First-principles data

At the PBE level, a sheet of LuTe3 (remark: doubtful) shows a density of states within about 0.4 eV of the Fermi level of 0.267 states/eV per atom.
At the PBE level, Nb2V2CN3 (Cm) shows a density of states within about 0.2 eV of the Fermi level of 0.466 states/eV per atom.
At the PBE level, a neutral vacancy on the O sublattice (6-fold site) in LaYAl2O6 (lanthanum yttrium aluminum oxide) (R32) (supercell of 40 atoms) shows a mean outward shift of the defect site's first shell of neighbours of 0.002 Å and a largest shift of a host atom of 0.263 Å.
According to HSE06@PBE, the (010) surface of monoclinic ZrO2 (P21/c) (5.2 Å film) has an ionization energy of 5.0 eV.
Measurements on SiO2 (amorphous) find an electron affinity of 0.9 eV (300 K, approximate). According to LDA, a (001) slab of α-cristobalite silica (P4_12_12) (t_film = 5.3 Å) has an electron affinity of 5.0 eV.
According to LDA, C incorporated on the N sublattice (site 2 of 4) in Si2GeN4 (P2_1/m) (on 1 of 16 sublattice sites) (remark: doubtful) has a net spin moment of the cell of 1 μB.
According to r²SCAN, a (110) slab of Al-Cu compound AlCu (P4/mmm) (t_film = 7.9 Å) has a work function of 4.6 eV.
According to PET-OMAD-S+D3(BJ) (machine-learned potential), Na2AgIn3S6 (C2/m) has a volume of 19 Å³ per atom.
As measured, V2O3 (R-3c) has a work function of 4.9 eV (photoemission spectroscopy). At the PBE level, a (0001) slab of karelianite (vanadium sesquioxide) (t_film = 9.6 Å) shows a work function of 3.3 eV.
At the SevenNet-0 (machine-learned potential) level, a neutral Li interstitial in cubic gallium nitride (32-atom supercell, N-rich conditions) shows a formation energy of 1.1 eV.
At the MACE-MPA-0+D3(BJ) (machine-learned potential) level, a 2D slab of Hf3TiSSe7 (Cm) (N = 2 layers) shows a cleavage energy of 0.5 J/m².
At the rVV10 level, alpha-MoSi2 (I4/mmm) shows a density of states within about 0.2 eV of the Fermi level of 0.085 states/eV per atom.
At the LDA (VWN) level, LaYBi2Se4 (lanthanum yttrium bismuth selenide) (P4/mmm) (remark: doubtful) shows a density of states within about 0.4 eV of the Fermi level of 0.588 states/eV per atom.
According to PBE0@PBE, a (010) slab of Mg2CdO3 (magnesium cadmium oxide) (Immm) (t_film = 4.5 Å) has a calculated band gap of 3.8 eV.
At the r²SCAN level, a (110) slab of Zr-Co-Bi compound ZrCoBi (F-43m) (t_film = 6.6 Å) shows an electron affinity of 3.9 eV.
According to PBE+D3(BJ), a neutral H interstitial in B1 indium nitride (32-atom supercell, N-rich conditions) (remark: doubtful: it includes the strain energy of another functional's geometry) has a formation energy of 1.4 eV.
When Ti2CSn (P63/mmc) is measured, a = 3.163, c = 13.675 Å. According to PBE, Ti2CSn MAX phase (P63/mmc) has a lattice constant a of 3.174 Å and a lattice constant c of 13.80 Å.
Experimentally, bulk ZnS (2H, P63mc) has a band gap of 3.91 eV (2 K, gap at Gamma). According to HSE06, a (11-20) slab of wurtzite zinc sulfide (P6_3mc) (t_film = 5.7 Å) has a calculated band gap of 4.0 eV.
At the PBEsol level, niobium digermanide (NbGe2) (P6_222) shows a volume of 16 Å³ per atom.
At the PBEsol level, a neutral Sb vacancy in LiSbS2 (C2/c) (32-atom cell, from the pure elements) shows a formation energy of 1.5 eV.
At the PBEsol level, a neutral La-on-Rb antisite in RbLaS2 (R-3m) (under -2% of biaxial strain in the (0001) plane, 28-atom cell) (remark: doubtful) shows a net spin moment of the cell of 0.075 μB.
According to RPBE, GeSi3 (R3m) has a calculated band gap of 0.6 eV.
In the lab, Rb3Sb (P63/mmc) shows an ionisation energy of 2.2 eV (film, effective photoemission threshold of photocathode). According to PBEsol, a (0001) slab of Na3As-type rubidium antimonide (t_film = 5.6 Å) has an ionization energy of 2.1 eV.
At the PBE level, the (001) surface of γ-SnF2 (P41212) (6.1 Å film) shows an ionization energy of 5.3 eV.